LDA gives ordered Hg0.5Zn0.5Te (P-4m2) an E_f of -0.25 eV atom⁻¹.
PBE predicts that SrCaW2O8 (I-4) has an E_f of -2.65 eV atom⁻¹.
Experimentally, TiAl (P4/mmm) has a formation enthalpy of -72.7 kJ/mol. PET-OMAD-S (machine-learned potential) gives gamma-titanium aluminide (P4/mmm) an E_f of -0.41 eV atom⁻¹.
WC gives TiZr2N3 (P-3m1) (remark: doubtful: it includes the strain energy of another functional's geometry) an E_f of -2.13 eV atom⁻¹.
WC gives Y3MgTl2 (P-3m1) an E_f of -0.39 eV atom⁻¹.
LDA predicts that Al4As3Sb (I-42m) has an E_f of -0.38 eV atom⁻¹.
PBEsol gives TlMgBi (P4/nmm) an E_f of -0.17 eV atom⁻¹.
PBE gives ordered MoAs0.5P0.5 (P-6m2) an E_f of -0.45 eV atom⁻¹.
LDA predicts that YScAlN3 (P3m1) (remark: doubtful: it includes the strain energy of another functional's geometry) has an E_f of -1.91 eV atom⁻¹.
PBE gives HgZnS2 (P3m1) an E_f of -0.44 eV atom⁻¹.
When TaC (cubic face-centered, Fm-3m) is measured, the formation enthalpy is -34 kcal/mol. SCAN predicts that WC-type tantalum monocarbide (P-6m2) has an E_f of -0.20 eV atom⁻¹.
r2SCAN+D3(BJ) predicts that Rb4IF3 (Pm-3m) (remark: doubtful: it includes the strain energy of another functional's geometry) has an E_f of -2.37 eV atom⁻¹.
PBEsol predicts that Ta2MoN3 (P-6m2) has an E_f of -1.02 eV atom⁻¹.
PET-OMAD-S (machine-learned potential) gives Y3AgIr2 (P-3m1) an E_f of -0.65 eV atom⁻¹.
LDA gives TiNi2B (Fm-3m) an E_f of -0.22 eV atom⁻¹.
PBEsol predicts that LuTi3H8 (Pm-3m) has an E_f of -0.59 eV atom⁻¹.